Computed values

According to PET-OMAD-S (machine-learned potential), NbPt2 in Immm has a Hill shear modulus of 105.4 GPa, an aggregate Young's modulus Y (VRH) of 275.6 GPa, a Poisson's ratio νH in the Hill approximation of 0.307, a longitudinal acoustic velocity (polycrystalline average) of 4.688 km s⁻¹, an aggregate shear-wave velocity VS of 2.475 km s⁻¹ and a Debye temperature from elastic constants of 330.2 K.
At the PET-OMAD-S (machine-learned potential) level, InGaN2 in P3m1 shows a Hill shear modulus of 66.58 GPa, an aggregate Young's modulus Y (VRH) of 174.0 GPa, a c11 of 240.0 GPa, a c12 of 109.1 GPa, a c13 of 89.20 GPa and a c33 of 300.1 GPa.
According to PET-OMAD-S (machine-learned potential), Ga₂AlP₃ in #119 has a Hill shear modulus of 43.90 GPa, an aggregate Young's modulus Y (VRH) of 111.3 GPa, a c11 of 147.7 GPa, a c12 of 31.74 GPa, a c13 of 60.07 GPa and a c33 of 119.5 GPa.
Experimentally, unstrained SiC (hexagonal (α), P63mc) has a shear modulus of 168.3 GPa (293 K). Experimentally, unstrained SiC (phase not stated, 4-layer polytype) has a Young's modulus of 428 GPa (ceramic, 298 K, densified with 1.65 wt% Al at 2200 C, mixed 4H/6H/15R polytypes). At the GGA-PBEsol level, wurtzite silicon carbide (+3% biaxial strain in the (0001) plane) shows a Hill shear modulus of 173.5 GPa, an aggregate Young's modulus Y (VRH) of 393.1 GPa, a c11 of 422.8 GPa, a c12 of 61.11 GPa and a c13 of 37.90 GPa.
According to PET-OMAD-S (machine-learned potential), defect chalcopyrite cadmium thiogallate in #82 (at 3 GPa) has a Hill shear modulus of 23.66 GPa, an aggregate Young's modulus Y (VRH) of 61.71 GPa, a c11 of 71.42 GPa, a c12 of 36.19 GPa, a c13 of 46.83 GPa and a c33 of 71.06 GPa.
According to PET-OMat-S (machine-learned potential), RuCoSi₂ in #123 has a Hill shear modulus of 91.94 GPa, an aggregate Young's modulus Y (VRH) of 242.5 GPa, a c11 of 349.5 GPa, a c12 of 171.3 GPa, a c13 of 147.3 GPa and a c33 of 374.3 GPa.
At the GGA-PBEsol level, SrCu₂Se₂ in #139 shows a Hill shear modulus of 23.62 GPa, an aggregate Young's modulus Y (VRH) of 63.58 GPa, a c11 of 129.1 GPa, a c12 of 26.20 GPa and a c13 of 47.67 GPa.
At the PET-OMAD-S (machine-learned potential) level, Ga₂AlAs₃ in #119 shows a Hill shear modulus of 36.69 GPa, an aggregate Young's modulus Y (VRH) of 92.57 GPa, a Poisson's ratio νH in the Hill approximation of 0.262, a HV (empirical estimate) of 5.541 GPa, a longitudinal acoustic velocity (polycrystalline average) of 4.891 km s⁻¹ and an aggregate shear-wave velocity VS of 2.780 km s⁻¹.
As measured, NaCl (Fm-3m) has a shear modulus of 14.9 GPa (halite, isotropic polycrystal average), a Young's modulus of 40.1 GPa, a C11 of 48.7 GPa (halite, single crystal), a C12 of 12.88 GPa (NaCl type, single crystal, 300 K), a C44 of 12.6 GPa (single crystal, 298 K, adiabatic) and a Poisson's ratio of 0.26 (single crystal, 300 K, isotropic average of handbook single-crystal elastic constants). According to GGA-PBEsol, rocksalt sodium chloride has a Hill shear modulus of 15.26 GPa, an aggregate Young's modulus Y (VRH) of 38.29 GPa, a c11 of 55.24 GPa, a c12 of 11.34 GPa, a c44 of 11.92 GPa and a Poisson's ratio νH in the Hill approximation of 0.254.
According to PET-OMAD-S (machine-learned potential), Ba₂PI in #166 has a Hill shear modulus of 13.65 GPa, an aggregate Young's modulus Y (VRH) of 34.60 GPa, a c11 of 45.79 GPa, a c12 of 13.32 GPa, a c13 of 17.85 GPa and a c33 of 34.33 GPa.
When TiAl3 (I4/mmm) is measured, the Poisson's ratio is 0.18. When TiAl3 (tI8, I4/mmm) is measured, the shear modulus is 93 GPa (polycrystal, average of single-crystal constants). When TiAl3 (I4/mmm) is measured, the Young's modulus is 215 GPa and the Debye temperature is 681 K (single crystal, 295 K, from elastic constants, ultrasonic velocities). According to PET-OMAD-S (machine-learned potential), TiAl₃ (titanium trialuminide) in #65 has a Hill shear modulus of 54.71 GPa, an aggregate Young's modulus Y (VRH) of 138.8 GPa, a Poisson's ratio νH in the Hill approximation of 0.268, a longitudinal acoustic velocity (polycrystalline average) of 7.156 km s⁻¹, an aggregate shear-wave velocity VS of 4.026 km s⁻¹ and a Debye temperature from elastic constants of 531.0 K.
According to PET-OMAD-S (machine-learned potential), GaAl₂P₃ in #156 has a Hill shear modulus of 43.17 GPa, an aggregate Young's modulus Y (VRH) of 110.0 GPa, a c11 of 147.9 GPa, a c12 of 52.92 GPa, a c13 of 43.44 GPa and a c33 of 156.8 GPa.
According to GGA-PBEsol, ordered Al₀.₇₅Ga₀.₂₅Sb in #215 has a Hill shear modulus of 29.35 GPa, an aggregate Young's modulus Y (VRH) of 74.43 GPa, a highest Γ-point phonon frequency of the simulation cell of 327.8 cm^-1, a ΔE_mix vs. F4̄3m GaSb and F4̄3m AlSb of 3.067 meV atom⁻¹, a Poisson's ratio νH in the Hill approximation of 0.268 and a HV (empirical estimate) of 4.432 GPa.
At the MACE-MPA-0 (machine-learned potential) level, ordered Ta₀.₅Nb₀.₅C in #129 (2 + 2 superlattice) shows a Hill shear modulus of 197.0 GPa, an aggregate Young's modulus Y (VRH) of 498.7 GPa, a Poisson's ratio νH in the Hill approximation of 0.266, a longitudinal acoustic velocity (polycrystalline average) of 7.519 km s⁻¹, an aggregate shear-wave velocity VS of 4.246 km s⁻¹ and a Debye temperature from elastic constants of 626.3 K.
At the PET-OMat-S (machine-learned potential) level, ZrSiC₂ in #160 (remark: doubtful: the cell is unstable against strain in DFT) shows a Hill shear modulus of 54.07 GPa, an aggregate Young's modulus Y (VRH) of 145.1 GPa, a c11 of 262.9 GPa, a c12 of 81.48 GPa, a c13 of 90.28 GPa and a c33 of 335.3 GPa.
In the lab, SnTe (Fm-3m) shows a shear modulus of 20.8 GPa (isotropic average of measured elastic constants), a Young's modulus of 51.2 GPa (ultrasonic pulse echo), a C11 of 109.3 GPa (cubic, 293 K), a C12 of 2.1 GPa (cubic, 293 K), a C44 of 11.72 GPa (298 K) and a Poisson's ratio of 0.267 (isotropic average of measured elastic constants). According to GGA-PBEsol, rocksalt tin telluride has a Hill shear modulus of 31.34 GPa, an aggregate Young's modulus Y (VRH) of 77.32 GPa, a c11 of 139.9 GPa, a c12 of 2.63 GPa, a c44 of 17.39 GPa and a Poisson's ratio νH in the Hill approximation of 0.234.
Experimentally, ZnO (P63mc) at ambient pressure has a shear modulus of 45.6 GPa (polycrystal, 298 K, density 5700 kg/m3, read from graph) and a Poisson's ratio of 0.35. Experimentally, ZnO (wurtzite, P63mc) at ambient pressure has a Young's modulus of 126 GPa (single crystal, average computed from measured stiffnesses). According to PET-OMAD-S (machine-learned potential), B1 zinc oxide (at 6 GPa) has a Hill shear modulus of 80.65 GPa, an aggregate Young's modulus Y (VRH) of 215.7 GPa, a c11 of 308.4 GPa, a c12 of 176.9 GPa, a c44 of 92.49 GPa and a Poisson's ratio νH in the Hill approximation of 0.337.
According to PET-MAD-S 1.6 (machine-learned potential), CsCl-type RuGa has a Hill shear modulus of 76.90 GPa, an aggregate Young's modulus Y (VRH) of 202.9 GPa, a c11 of 278.1 GPa, a c12 of 141.3 GPa, a c44 of 83.18 GPa and a Poisson's ratio νH in the Hill approximation of 0.319.
At the GGA-PBEsol level, half-Heusler VCoSn in F-43m shows a Hill shear modulus of 60.55 GPa, an aggregate Young's modulus Y (VRH) of 161.9 GPa, a c11 of 283.6 GPa, a c12 of 106.7 GPa and a c44 of 46.78 GPa.
According to GGA-PBEsol, CuBr in Fm-3m has a Hill shear modulus of 15.61 GPa, an aggregate Young's modulus Y (VRH) of 43.44 GPa, a c11 of 89.75 GPa, a c12 of 55.21 GPa, a c44 of 14.59 GPa and a highest Γ-point phonon frequency of the simulation cell of 146.1 cm^-1.
At the GGA-PBEsol level, calcite-type aluminum orthoborate shows a Hill shear modulus of 143.2 GPa, an aggregate Young's modulus Y (VRH) of 352.1 GPa, a c11 of 506.7 GPa, a c12 of 145.3 GPa and a c13 of 93.95 GPa.
According to GGA-PBEsol, ordered AlAs₀.₅Sb₀.₅ in #115 (-1% biaxial strain in the (001) plane) has a Hill shear modulus of 33.60 GPa, an aggregate Young's modulus Y (VRH) of 85.88 GPa, a c11 of 117.3 GPa, a c12 of 27.38 GPa and a c13 of 48.02 GPa.
As measured, GaP (F-43m) has a shear modulus of 56.5 GPa, a Young's modulus of 142.9 GPa (zincblende, isotropic polycrystal average), a C11 of 140 GPa, a C12 of 62 GPa (cubic) and a C44 of 71.6 GPa (293 K). At the GGA-PBEsol level, zincblende gallium phosphide in #216 shows a Hill shear modulus of 53.17 GPa, an aggregate Young's modulus Y (VRH) of 131.9 GPa, a c11 of 134.3 GPa, a c12 of 60.04 GPa, a c44 of 67.62 GPa and a highest Γ-point phonon frequency of the simulation cell of 359.3 cm^-1.
At the PET-OMAD-S (machine-learned potential) level, BaSr3 in Fm-3m shows a Hill shear modulus of 6.31 GPa, an aggregate Young's modulus Y (VRH) of 15.74 GPa, a highest Γ-point phonon frequency of the simulation cell of 98.17 cm^-1, a mixing energy relative to Ba and Sr in the Im3̄m structure of 0.795 meV atom⁻¹ and a Poisson's ratio νH in the Hill approximation of 0.247.